DFT results

| Formula | System | Theory | Calculated band-gap energy [eV] | experimental value |
|---|---|---|---|---|
| B2 caesium auride | pressurized to 2 GPa | B3LYP | 1.7 | CsAu (Pm-3m) at ambient pressure: band gap = 2.5 eV |